formula, symmetry, system, theory, remark, result, measured
ZrTi2N3, P-3m1, "neutral B interstitial, 24-atom cell", PBEsol, -, density of states within about 0.4 eV of the Fermi level 0.370 states/eV per atom, -
ordered PbS₀.₂Se₀.₄Te₀.₄, "R3m, No. 160", "(010)-oriented surface, 8.8 Å film", LDA, -, theoretical smallest direct gap 1.003 eV, -
w-BN, "P6₃mc, No. 186", "(112̄0)-oriented surface, 8.9 Å film", HSE06@PBE, -, ionization potential 7.5 eV, -
Cs₂HfF₆, "P3̄m1, No. 164", -, PBE, -, static dielectric constant 9, -
α-cristobalite SiO₂, "P4₁2₁2, No. 92", "(001)-oriented surface, 7.0 Å film", PBE+D3(BJ), doubtful: it includes the strain energy of another functional's geometry, surface energy 2.1 J/m2, SiO2 (phase not stated): mean surface energy = 0.307 J/m² (silica)
MoTe₄Br, "P1̄, No. 2", "atomically thin sheet, 1 layer", LDA, doubtful: it includes the strain energy of another functional's geometry, formation energy -0.2 eV/atom, -
In5SbPAs3, P1, -, GFN1-xTB (tight binding), -, volume 29 Å³/atom, -
Co₃Cu₂, "Immm, No. 71", -, PBE, -, magnetic moment 1.0 μB/atom, -
GeSb₂SeTe₃, "R3m, No. 160", -, rev-vdW-DF2, doubtful: the gap is so narrow that the bands may be inverted, hole mass (harmonic mean over directions) 0.101 m_e, -
MnP-type CrP, -, "(010)-oriented surface, 4.5 Å film", MACE-MPA-0 (machine-learned potential), -, surface energy 1.9 J/m2, -
rock-salt MgS, Fm-3m, "(001) surface, 7.8 Å film", HSE06@PBE, -, theoretical band gap 3.8 eV, -
PdAu, R-3m, -, rVV10, doubtful, density of states within about 0.4 eV of the Fermi level 0.655 states/eV per atom, -
Ru, Fm-3m, -, PBEsol, -, volume 13 Å³/atom, Ru (P63/mmc): volume = 13.55 Å³/atom (diffraction)
TaNbTiVSe₈, "P1̄, No. 2", -, PET-OMat-S (machine-learned potential), -, transverse speed of sound in a polycrystal 2.683 km/s; elastic Debye temperature 314.5 K, -
AgNaBr₂, "R3̄m, No. 166", "selenium dopant on a bromine site (Se_{Br}), 1 in 14", PBEsol, -, net spin moment of the cell 1 μB; largest spin moment on one atom 0.217 μB, -
4H-Ag, -, "(101̄0)-oriented surface, 7.6 Å film", EAM (force field), -, surface energy 0.7 J/m2, Ag (Fm-3m): mean surface energy = 1.14 J/m² (crystal-vapor)
ordered Cs₀.₅Rb₀.₅Cl, "P3̄m1, No. 164", "(101̄0)-oriented surface, 16.0 Å film", PW91, -, electron affinity 1.8 eV, -
Ga₂AlP₂As, "P3m1, No. 156", "(112̄0)-oriented surface, 7.9 Å film", PBE, -, electron affinity 4.1 eV, -
FeCo₆, "R3̄m, No. 166", "(112̄0)-oriented surface, 6.1 Å film", MACE-MPA-0 (machine-learned potential), -, surface energy 2.5 J/m2, -
Re3Ir, I4/mmm, "(100) surface, 7.7 Å film", PBE, -, density of states within about 0.2 eV of the Fermi level 1.008 states/eV per atom, -
Ge, Ia-3, -, PBE, -, density of states within about 0.2 eV of the Fermi level 0.185 states/eV per atom, -
chalcopyrite LiInSe₂, "I4̄2d, No. 122", "(110)-oriented surface, 4.2 Å film", revTPSS, -, electron affinity 3.5 eV, -
BaN₂, "C2/c, No. 15", "selenium dopant on a nitrogen site (Se_{N}), 1 in 16", LDA, -, density of states within about 0.4 eV of the Fermi level 0.528 states/eV per atom, -
Ta2NbC3, P-3m1, -, LDA, -, density of states within about 0.4 eV of the Fermi level 0.313 states/eV per atom, -